Formula & Space group & Functional & Cell volume per atom [A^3/atom] & experiment \\
\hline
ScAu & No. 221 & B3LYP & 20.2 & volume 19.14 Å³/atom (diffraction) \\
lacunar spinel AlV4S8 & No. 216 & revPBE+D3 & 16.2 & - \\
NiSO4·H2O & No. 15 & optB86b-vdW & 9.5 & volume 9.50 Å³/atom (diffraction) \\
Zn3As2 & P42/nmc & r²SCAN+rVV10 & 20.0 & volume 20.33 Å³/atom (diffraction) \\
LiBH4 & Pnma & r2SCAN & 8.6 & - \\
high-temperature GeS2 & - & optB86b-vdW & 25.7 & volume 25.78 Å³/atom (diffraction) \\
LaIr3 & No. 166 & PBE0 & 18.3 & - \\
Bi7O5F11 & No. 5 & rev-vdW-DF2 & 15.1 & volume 14.85 Å³/atom (293 K, diffraction) \\